Compound, Space group, System, Functional, Cell volume per atom [Å3/atom], observed
ordered InP0.8As0.2, "R3m, #160", -, DFT-LDA, 25.5, -
ScAlO3 perovskite, "Pnma, #62", "(001) biaxial strain, ε = +1.2%", GGA-PBE, 9.7, "unstrained ScAlO3 (Pnma): volume 9.30 Å³/atom (293 K, diffraction)"